With HSE06, we obtain for Sc6Sn2N (space group Fm-3m) (remark: doubtful: it includes the strain energy of another functional's geometry) an energy of formation of -0.88 eV/atom. Calculations on PdAu2Sn6 intermetallic (space group C2/m) with HSE06 yield a calculated band gap of 0.00 eV. With HSE06, we obtain for Cs2SiH2F4 (space group C2/m) a mean electron mass of 0.75 m_e. With PBEsol, we obtain for a (0001)-oriented slab of Pt3Ag2 intermetallic (thickness t ≈ 12 Å) a density of states within about 0.2 eV of the Fermi level of 0.658 states/eV per atom. Calculations on a sheet of Na2UI6 (space group R-3) (1 layer) with TASK yield a largest spin moment on one atom of 2.274 μB. Calculations on the (010) facet of Ga4P3Sb (space group Cm) (7.9-Å-thick slab) with HISS+SOC yield a calculated band gap of 1.90 eV. With PBEsol, we obtain for a Sc-for-W substitution in 2H-WTe2 (sublattice concentration 1/8) (remark: doubtful: the moment doesn't fit the electron count, so bands are partly filled on this k-mesh) a net spin moment of the cell of 0.571 μB and a largest spin moment on one atom of 0.138 μB. With PBEsol, we obtain for the (11-20) facet of lanthanum zinc silicide LaZnSi (space group P-6m2) (4.2-Å-thick slab) a work function of 3.46 eV. Calculations on NbRhNi (space group Amm2) with LDA yield an energy of formation of -0.34 eV/atom. Calculations on an As-for-S substitution (site 1 of 5) in Hf3Ta2S5Se5 (space group P3m1) (sublattice concentration 1/15) with r2SCAN+D3(BJ) yield a density of states within about 0.4 eV of the Fermi level of 0.300 states/eV per atom. Calculations on a (10-10)-oriented slab of Ta2Fe3Co intermetallic (ca. 12 Å thick, in the ordered crystal's own setting, outermost Fe sites occupied by Mo) with HSE06 yield a calculated band gap of 0.00 eV. Calculations on the iron copper sulfide FeCu4S4 (space group I-42m) with PBEsol yield an energy of formation of -0.30 eV/atom. With HSE06, we obtain for the (110) facet of NbCo2Cu intermetallic (space group Fm-3m) (6.1-Å-thick slab) a calculated band gap of 0.00 eV. With HSE12s, we obtain for the (001) facet of BaNCOI (space group Pnma) (5.9-Å-thick slab) a calculated band gap of 5.29 eV. Calculations on the (110) facet of double perovskite NaBa2O6I (11.7-Å-thick slab) with PBEsol yield a surface energy of 0.77 J/m2. Calculations on an Al-for-Mg substitution in magnesium iridium phosphide MgIrP (space group Pnma) (sublattice concentration 1/8) with rMS-RPBEl yield a density of states within about 0.4 eV of the Fermi level of 0.323 states/eV per atom. Calculations on the (110) surface of MgZnSe2 (space group Pna21) (10.7 Å film) with optB88-vdW yield a calculated smallest direct gap of 2.065 eV. With HISS, we obtain for the (001) facet of CaIrGa4 intermetallic (space group Pmma) (6.9-Å-thick slab) a calculated band gap of 0.00 eV. Calculations on a Co-for-Pd substitution (site 1 of 4) in VPd9Al2 intermetallic (space group P4/mmm) (sublattice concentration 1/36) with MACE-MPA-0 (machine-learned potential) yield a substitution energy of 0.45 eV. Calculations on a S-for-B substitution in tantalum boride Ta3B2 (space group P4/mbm) (sublattice concentration 1/12) with LDA yield a density of states within about 0.4 eV of the Fermi level of 0.253 states/eV per atom. With HSE06, we obtain for Fe8Pt6CoPd (space group P-1) (remark: doubtful: it includes the strain energy of another functional's geometry) an energy of mixing from Fe4Pt3Co and Fe4Pt3Pd in the C2/m structure of -25.89 meV/atom. Calculations on MnAu2Ga intermetallic (space group Fm-3m) with AM05 yield a density of states within about 0.4 eV of the Fermi level of 0.417 states/eV per atom, a spin polarisation near the Fermi level of -20.09 % and a largest spin moment on one atom of 3.823 μB. Calculations on the (010) facet of Ti2Ta2Zn intermetallic (space group Fmmm) (8.7-Å-thick slab) with HSE06 (remark: doubtful: it includes the strain energy of another functional's geometry) yield a surface energy of 2.06 J/m2. Calculations on a Ru-for-Cd substitution in chalcopyrite CdGeAs2 (sublattice concentration 1/10) with r2SCAN+D3(BJ) yield a substitution energy of 1.52 eV. Calculations on a Se-for-Te substitution (next to 1 Cd and 3 Zn) in Cd2Zn2S3Te (space group P3m1) (sublattice concentration 1/6) with r2SCAN yield a substitution energy of -0.73 eV. With PET-OMat-S (machine-learned potential), we obtain for a neutral Ni vacancy (site 1 of 2) in CoPtNi6 intermetallic (space group P-6m2) (24-atom host supercell, chemical potentials taken from the elemental phases) a defect formation energy of 1.30 eV. Calculations on a neutral Zn-on-Hg antisite defect (site 1 of 2) in cadmium mercury zinc telluride CdHgZnTe3 (space group P3m1) (supercell size: 36 atoms) with r2SCAN yield a calculated widest gap near the Fermi level of 0.559 eV and a calculated gap between filled and empty levels of 0.559 eV. Calculations on the yttrium iron zinc carbide Y2FeZnC (space group P4/mmm) with PBEsol yield a density of states within about 0.4 eV of the Fermi level of 0.487 states/eV per atom. With AM05, we obtain for the (101) facet of scheelite-type LuVO4 (space group I41/a) (13.5-Å-thick slab) an ionization energy of 5.91 eV. With OFR2, we obtain for a neutral Ge vacancy (site 3 of 3) in SiGe (space group C2) (supercell size: 30 atoms, chemical potential limit: Ge-rich) (remark: doubtful: it includes the strain energy of another functional's geometry) a defect formation energy of 3.41 eV. With HSE06+D3(BJ), we obtain for a Te-for-S substitution (site 1 of 5) in Sn3PtS5Se3 (space group Pm) (sublattice concentration 1/10) (remark: doubtful: it includes the strain energy of another functional's geometry) a substitution energy of 0.96 eV. When Cu2FeSnS4 (P-42m) is measured, the volume is 19.84 Å³/atom (diffraction). With MACE-MPA-0 (machine-learned potential), we obtain for Cu2FeSnS4 (space group P-42m) a volume of 20.1 Å³/atom.